DFT results

Formula & Symmetry & Case & Functional & Remark & Result & experiment \\
\hline
roquesite (copper indium sulfide) & - & - & r²SCAN+rVV10 & - & calculated widest gap near the Fermi level 0.325 eV; calculated gap between filled and empty levels 0.325 eV & band gap = 1.5 eV (optical absorption and thermoreflectance) \\
Co$_{3}$Ge$_{4}$ & #12 & - & SevenNet-0 (machine-learned potential) & - & volume 14.3 Å³ per atom & - \\
AlGa$_{4}$InSb$_{6}$ & #8 & neutral point defect V$_{Sb}$ (site 2 of 4), relative to the pure elements, supercell of 36 atoms & optB88-vdW & doubtful: it includes the strain energy of another functional's geometry & defect formation energy 2.35 eV & - \\
AlNb$_{2}$Ta$_{2}$V & #12 & - & RPA@r²SCAN & - & energy of formation -0.01 eV per atom & - \\
HfV2WN2 & P4mm & P substituting for N (next to 4 Hf, 1 V and 1 W), 12.5% P & DFT-r2SCAN & - & density of states within about 0.4 eV of the Fermi level 0.534 states/eV per atom & - \\
Si$_{4}$Y$_{3}$Zn$_{2}$(001) surface & #12 & 15.7 Å slab & vdW-DF2 & - & work function 4.49 eV & - \\
AgAlScZn(110) surface & #216 & 9.1 Å slab & DFT-r2SCAN & - & density of states within about 0.2 eV of the Fermi level 0.430 states/eV per atom & - \\
Hg$_{3}$S$_{4}$Sn & #121 & point defect Cu$_{Sn}$, 1 in every 4 substituted & vdW-DF2 & doubtful: it includes the strain energy of another functional's geometry & substitution energy 0.10 eV & - \\
Al$_{3}$As$_{2}$GaPSb & #6 & - & HSE06@PBE & - & calculated band gap 1.39 eV & - \\
AlMo(001) surface & #227 & 6.2 Å slab & DFT-r2SCAN & - & work function 3.96 eV & - \\
Pd4Ni5 & I4/mmm & - & DFT-HSE06 & - & energy of formation -0.20 eV per atom & - \\
Cu$_{2}$MgPd$_{3}$ & #164 & - & DFT-PBEsol & - & energy of formation -0.36 eV per atom & - \\
In3AlN3As & P3m1 & neutral As-on-In antisite (site 2 of 3), 32-atom cell & r²SCAN-L & - & density of states within about 0.4 eV of the Fermi level 0.086 states/eV per atom & - \\
Cs3H2F & Immm & (001) surface, 19.6 Å film & DFT-HSE06 & - & ionization potential 3.58 eV & - \\
Al$_{8}$Rh(100) surface & #139 & 8.4 Å slab & SevenNet-l3i5 (machine-learned potential) & - & surface energy 0.73 J/m² & - \\
IrN$_{2}$Sr$_{2}$ & #139 & neutral point defect V$_{N}$, relative to the pure elements, supercell of 25 atoms & DFT-HSE06 & doubtful: it includes the strain energy of another functional's geometry & defect formation energy 2.39 eV & - \\
4H-SnS2 & P63mc & Mn substituting for Sn, 1 in 18 & DFT-PBEsol & - & net spin moment of the cell 3 μB; largest spin moment on one atom 3.270 μB & - \\
F$_{4}$Fr$_{2}$Mg & #139 & - & DFT-PBEsol & - & elastic constant C13 17.55 GPa; elastic constant C33 36.05 GPa; elastic constant C44 10.40 GPa; Poisson's ratio (Hill average) 0.281; longitudinal speed of sound in a polycrystal 2.775 km/s; transverse speed of sound in a polycrystal 1.533 km/s & - \\
SrGeF6 & R-3m & - & DFT-PBEsol & - & bulk modulus 63 GPa & - \\
PdS$_{3}$Si & #12 & point defect Sb$_{Pd}$, 1 in every 6 substituted & rVV10 & doubtful: the moment doesn't fit the electron count, so bands are partly filled on this k-mesh & net spin moment of the cell 0.777 μB; largest spin moment on one atom 0.353 μB & - \\
CInTiV & #164 & point defect Sn$_{In}$, 1 in every 8 substituted & MACE-MPA-0 (machine-learned potential) & - & substitution energy -0.02 eV & - \\
pentaniobium trisilicide (Nb$_{5}$Si$_{3}$) & #69 & point defect Mg$_{Nb}$ (11-fold site), 1 in every 20 substituted & PET-OMat-S (machine-learned potential) & - & substitution energy 1.57 eV & - \\
CdO$_{2}$Rb$_{2}$ & #60 & - & DFT-HSE06 & - & calculated smallest direct gap 2.587 eV & - \\
Pd$_{2}$Sc$_{2}$Sn & #166 & neutral point defect V$_{Sn}$, supercell size: 35 atoms & SCAN+rVV10 & - & density of states within about 0.4 eV of the Fermi level 0.373 states/eV per atom & - \\